Comparing methods with experiment: volume

### PuBr3·6H2O (P2/c)
| source | value | notes |
|---|---|---|
| r2SCAN+rVV10 | 12.33 Å³/atom | calculated |
| lab | 12.68 Å³/atom | 141 K, diffraction |

### ZnCoP2O7 (P21/c)
| source | value | notes |
|---|---|---|
| r2SCAN+U | 11 Å³/atom | calculated |
| lab | 10.92 Å³/atom | 294 K, diffraction |

### C5H7I3N2 (P-1)
| source | value | notes |
|---|---|---|
| r2SCAN+rVV10 | 15.72 Å³/atom | calculated |
| lab | 15.87 Å³/atom | 100 K, diffraction |

### C7H8CuIN2O2 (P-1)
| source | value | notes |
|---|---|---|
| r2SCAN+rVV10 | 10.6 Å³/atom | calculated |
| lab | 11.41 Å³/atom | 296 K, diffraction |